First-principles data

* tetragonal ZrMnGe₂ in P4/nmm, (101) face, film thickness 10.4 Å: HISS net magnetic moment μ 0.98 Bohr magnetons per atom
* tetragonal Cs₂MoOBr₅ in I4mm, (100) face, film thickness 7.5 Å: HSE06 net magnetic moment μ 0.11 Bohr magnetons per atom
* tetragonal VRu₃Ge₂ in P4/mmm, (101) face, film thickness 11.3 Å: HSE06 net magnetic moment μ 0.06 Bohr magnetons per atom
* orthorhombic MgMnZn₆ in Amm2, (010) face, film thickness 4.1 Å: PBEsol net magnetic moment μ 0.41 Bohr magnetons per atom
* monoclinic MnPd₅ in C2/m: PBEsol (remark: not the ground state) net magnetic moment μ 0.78 Bohr magnetons per atom
* CrIr2Rh in I-4m2: LDA net magnetic moment μ 0.28 Bohr magnetons per atom
* monoclinic HfVO₄ in P2₁/c, (010) face, film thickness 7.7 Å: HSE06 net magnetic moment μ 0.17 Bohr magnetons per atom
* tetragonal TiCo₃ in I4/mmm, (100) face, film thickness 5.3 Å: PBEsol net magnetic moment μ 0.70 Bohr magnetons per atom
* tetragonal Cs₂NiBr₅ in I4mm: r²SCAN net magnetic moment μ 0.12 Bohr magnetons per atom
* hexagonal URhIn in P6̄2m: HSE06 net magnetic moment μ 0.80 Bohr magnetons per atom
* Co2NiAl in I-4m2: HSE06 net magnetic moment μ 0.93 Bohr magnetons per atom
* monoclinic MnNi₄Si₄Ge₂ in C2: WC net magnetic moment μ 0.36 Bohr magnetons per atom
* monoclinic Hf₂Ti₂VSe₁₀ in C2/m: r2SCAN+D3(BJ) net magnetic moment μ 0.09 Bohr magnetons per atom
* hexagonal MoCo₅ in P6̄2m: HSEsol net magnetic moment μ 1.42 Bohr magnetons per atom
* orthorhombic Mn₆Co₅Ni in Immm, (001) face, film thickness 18.0 Å: r2SCAN+rVV10 net magnetic moment μ 2.29 Bohr magnetons per atom
* Ta3VMn4Co8 in Pm-3m: r²SCAN net magnetic moment μ 1.50 Bohr magnetons per atom
* hexagonal Y₂MnGa₃ in P6₃/mmc: HSEsol net magnetic moment μ 0.64 Bohr magnetons per atom
* Rh3CoGa4 in P4/mmm, (110) surface, 4.2 Å film: PBEsol+SOC net magnetic moment μ 0.16 Bohr magnetons per atom
* hcp Ni in P63/mmc: r²SCAN net magnetic moment μ 0.73 Bohr magnetons per atom; vs lab value: Ni (Fm-3m): saturation moment per atom 0.6 μB (bulk value)
* CoPt4Ni4 in I4/mmm: HISS net magnetic moment μ 0.83 Bohr magnetons per atom
* cubic La₆AlCrO₂ in Fm3̄m: LDA net magnetic moment μ 0.39 Bohr magnetons per atom
* monoclinic Y₂NiF₈ in C2/m, (110) face, film thickness 11.0 Å: HSE03 net magnetic moment μ 0.18 Bohr magnetons per atom
* orthorhombic CdVO₃ in Pnma: HSE06 net magnetic moment μ 0.20 Bohr magnetons per atom; vs lab value: net moment 0.2 μB/atom (roughly, at 2 K, by SQUID magnetometry, on a polycrystal)
* trigonal MoMnGaC in P3̄m1: PBEsol net magnetic moment μ 0.54 Bohr magnetons per atom